orthorhombic silver iron oxide (AgFeO₂) in Cmcm, +3% [100] uniaxial strain / HSE03 / calculated band gap: 2.14 eV [experimental value: unstrained AgFeO2 (3-layer polytype, R-3m): optical gap 1.82 eV (powder, diffuse reflectance)]